First-principles data

Compound & Space group & System & Theory & Result & experimental value \\
\hline
Sn7Si & P3m1 & -0.75% biaxial strain in the (0001) plane & DFT (r2SCAN) & lattice parameter a 4.507 Å; c 14.95 Å; volumetric mass density 5.424 g/cm^3; ⟨dNN⟩ 2.743 Å; d_min(Si–first shell) 2.627 Å; maximum first-shell bond length around silicon 2.710 Å & - \\
α-cristobalite GeO2 & P41212 & - & PBE+D3(BJ) & mean atomic volume 14.6 Å3/atom & GeO2 (P42/mnm): volume = 9.23 Å³/atom (diffraction) \\
Pt4GeSi & Pmc21 & - & DFT (PBEsol) & mean atomic volume 14.9 Å3/atom & - \\
GaInAl2O6 & P-3m1, No. 164 & - & MACE-MPA-0 (machine-learned potential) & mean atomic volume 10.5 Å3/atom & - \\